DFT results

Ru2B3 [P6_3/mmc], point defect Au(Ru), 1 out of 16 by DFT-PBEsol → electronic DOS in a window of about ±0.4 eV centered on the Fermi energy 0.244 states/eV per atom
LaTi2Ir2 [I4/mmm], point defect Ti(i)^0, calculated in a cell of 25 atoms by r²SCAN+SOC → electronic DOS in a window of about ±0.4 eV centered on the Fermi energy 0.772 states/eV per atom
TiMo3C2N2 [P3m1], neutral N vacancy (next to 6 Mo), 32-atom cell by HSEsol → cell spin magnetic moment 4.342 μB, maximum atom-resolved spin moment 0.544 μB
PuCl3 [P63/m], Ti substituting for Pu, 1 in 6 by PET-OMat-S (machine-learned potential) (remark: doubtful: it relaxed to a cell whose proportions differ from the given one's by over 8%) → substitution energy E_sub 2.49 eV
RbCd4P2As [R-3m], neutral P vacancy, 32-atom cell by hybrid DFT (HSE06) (remark: doubtful: the moment doesn't fit the electron count, so bands are partly filled on this k-mesh) → calculated widest band gap in the vicinity of the Fermi level 0.488 eV, calculated energy gap between occupied and unoccupied states 0.000 eV, cell spin magnetic moment 0.750 μB, maximum atom-resolved spin moment 0.052 μB
ScTaO4 [Pmn21], (100) surface, 3.9 Å film by rMS-RPBEl → CBM depth below vacuum 2.28 eV
FeCo2Al3(110) [P4/mmm], film thickness 6.0 Å by hybrid DFT (HSE06) (remark: doubtful) → work function φ 4.54 eV
rutile GeO2, point defect Al(Ge), 1 out of 8 by DFT (r2SCAN) → cell parameter a 4.412 angstrom, c-axis lattice parameter 2.872 angstrom, ⟨d⟩ from the doped site to its 6 NNs 1.892 angstrom, atomic volume change ΔΩ/Ω0 -0.301 %
LaPt(110) [Fm-3m], film thickness 16.8 Å by DFT-PBEsol → surface energy σ 1.13 J/m2
Cu2CdGeSTe3(010) [Cm], film thickness 4.2 Å by DFT (r2SCAN) → E_vac − E_VBM 5.41 eV
Mg2Ir5AlB2 [P4/mbm], point defect V(Ir)^0 (14-fold site), calculated in a cell of 40 atoms by DFT-PBEsol → electronic DOS in a window of about ±0.4 eV centered on the Fermi energy 0.289 states/eV per atom
Au3Ag3Ga [P63/m], (10-10) surface, 13.1 Å film by DFT (r2SCAN) → calculated VBM–CBM gap 0.00 eV
Ag2HgGeSe3Te [Cm], (010) surface, 12.6 Å film by DFT (LDA) → E_vac − E_VBM 5.70 eV
Mg2Ga5 [I4/mmm] by N12 → electronic DOS in a window of about ±0.4 eV centered on the Fermi energy 0.282 states/eV per atom
Ca4Cu3Al [Pmm2], point defect V(Al)^0, calculated in a cell of 32 atoms by DFT (r2SCAN) → electronic DOS in a window of about ±0.4 eV centered on the Fermi energy 0.630 states/eV per atom
Ta [Im-3m], (311) surface, 6.4 Å film by HSE12s → calculated VBM–CBM gap 0.00 eV; vs expt.: bulk Ta (Im-3m): band gap = 0 eV (a metal, no gap)
Sr2CuF6 [Cmce], point defect V(Sr)^0, calculated in a cell of 36 atoms by hybrid DFT (HSE06) (remark: doubtful) → calculated widest band gap in the vicinity of the Fermi level 4.715 eV, cell spin magnetic moment 2 μB
CrSeI [P2_1/m] by HSE12s → hole effective mass mh* harmonically averaged over directions 0.603 m_e, maximum atom-resolved spin moment 3.267 μB
Ti3Pt4Si4 [Immm] by DFT (r2SCAN) → θD^el 382.8 K
G-phase Ti6Ni7Al16, point defect Zn(Al) (12-fold site), 1 out of 16 by DFT-PBEsol → substitution energy E_sub 0.49 eV
SrSeO4 [Cmcm], (001) surface, 11.3 Å film by r²SCAN+D3(BJ)-ATM → CBM depth below vacuum 2.94 eV
Al5AsSb4(100) [Imm2], film thickness 8.6 Å by HSE12s+SOC → E_vac − E_VBM 5.35 eV
NiAs-type AlP, point defect Sn(Al), 1 out of 36 by MS-PBEl (remark: doubtful: it includes the strain energy of another functional's geometry) → substitution energy E_sub 1.67 eV
Ge8SSe3Te4 [Pm], point defect P(Te) (site 4 of 4), 1 out of 8 by hybrid DFT (HSE06) (remark: doubtful: it includes the strain energy of another functional's geometry) → substitution energy E_sub 0.89 eV
HfSeTe [F-43m], (110) surface, 11.0 Å film by MS2 → CBM depth below vacuum 5.15 eV
InGaAl3As5(010) [Cm], film thickness 4.1 Å by DFT-PBEsol → E_vac − E_VBM 5.46 eV
Sc2Pd [Fd-3m], point defect Zr(Sc) (14-fold site), 1 out of 16 by DFT (r2SCAN) → cell parameter a 12.45 angstrom, ⟨d⟩ from the doped site to its 2 NNs 2.812 angstrom, atomic volume change ΔΩ/Ω0 0.073 %
Au3In4Sn2 [I-4m2] by DFT-PBEsol (remark: doubtful) → electronic DOS in a window of about ±0.2 eV centered on the Fermi energy 0.321 states/eV per atom
alpha-SnO, point defect Si(Sn), 1 out of 16 by optB88-vdW → electronic DOS in a window of about ±0.4 eV centered on the Fermi energy 0.082 states/eV per atom
Ag2PbMnCl6 [R-3], point defect V(Cl)^0, calculated in a cell of 30 atoms by hybrid DFT (HSE06) → calculated energy gap between occupied and unoccupied states 0.983 eV, cell spin magnetic moment 14 μB, maximum atom-resolved spin moment 4.623 μB
AgNiPtO4 [Imma], neutral Ni vacancy, 28-atom cell by DFT (r2SCAN) (remark: doubtful) → average outward displacement of the defect's nearest neighbors 0.203 angstrom, largest atomic shift in the host crystal 0.238 angstrom
Au3Cu2 [I4/mmm] by MACE-MPA-0 (machine-learned potential) → elastic stiffness constant C44 47.60 GPa, Hill-averaged Poisson ratio 0.398, longitudinal wave velocity of the polycrystalline aggregate 3.348 km s⁻¹, polycrystalline transverse sound velocity 1.378 km s⁻¹, θD^el 185.3 K